Calculated properties

| Formula | Symmetry | Case | Method | Remark | V/N [A^3/atom] | measured |
|---|---|---|---|---|---|---|
| rhombohedral potassium metaniobate | R3m, rhombohedral | - | r2SCAN+D3(BJ) | - | 13 | KNbO3 (P4mm): volume 12.98 Å³/atom (diffraction) |
| Mg2PtPd3 | Cmmm | +1.5% biaxial strain in the (001) plane | DFT (r2SCAN) | - | 16 | - |
| Mo2Al3 | I4/mmm, tetragonal | - | hybrid DFT (HSE06) | - | 15 | - |
| KBaHgSb | F-43m | - | DFT (r2SCAN) | - | 36 | - |
| AlB6P7 | R3 | - | PET-OMat-S (machine-learned potential) | - | 13 | - |
| Ti4InC2O | P-6m2, hexagonal | - | DFT (PBEsol) | - | 12 | - |
| YSc2In2N5 | C2/c, monoclinic | - | MACE-MPA-0 (machine-learned potential) | - | 13 | - |
| ordered W0.6Mo0.4N | Cm, monoclinic | +0.5% biaxial strain in the (001) plane | DFT (r2SCAN) | - | 10 | - |
| Pd3Al | Fm-3m, cubic | - | DFT (PBEsol) | - | 14 | - |
| SiO2 | P6222 | +0.8% uniaxial strain along [0001] | DFT (LDA) | - | 14 | unstrained SiO2 (P6222): volume 13.23 Å³/atom (diffraction) |
| BaHfSe3 | Amm2 | - | DFT (LDA) | - | 27 | - |
| HfSn4S4Se6 | P3m1, trigonal | - | SevenNet-0+D3(BJ) (machine-learned potential) | - | 24 | - |
| C4H11NO2Te | Pmn2_1, orthorhombic | - | PET-OMAD-S+D3(BJ) (machine-learned potential) | doubtful: it relaxed to a cell whose proportions differ from the given one's by over 8% | 9 | - |
| Ta2Nb2CN3 | Cm | - | SevenNet-l3i5 (machine-learned potential) | - | 11 | - |
| PbZn3SSe3 | P3m1, trigonal | - | DFT (PBEsol) | - | 25 | - |
| GdNi4In | F-43m, cubic | - | DFT (PBEsol) | - | 14 | - |
| ordered CoGa0.75Al0.25 | R-3m, rhombohedral | at 4.5 GPa | DFT (PBEsol) | - | 11 | - |
| Ba5AuZn4 | P4/mmm, tetragonal | - | GAM | - | 37 | - |
| ZrMoSi4C6 | Pmm2, orthorhombic | - | DFT (PBEsol) | - | 12 | - |
| YPt2B2C | I4/mmm | - | r2SCAN+SOC | - | 13 | - |
| Sc4Pt2PdCu | R-3m | - | DFT (PBEsol) | - | 17 | - |
| ZrNbSe4 | P2/m, monoclinic | +1.5% uniaxial strain along [001] | GFN1-xTB (tight binding) | doubtful: it relaxed to a cell whose proportions differ from the given one's by over 8% | 21 | - |
| LaZnGe | P6_3/mmc, hexagonal | - | OFR2 | - | 22 | - |
| IrCo6Ni5 | Cmmm, orthorhombic | +1.5% uniaxial strain along [001] | PET-OMat-S (machine-learned potential) | - | 11 | - |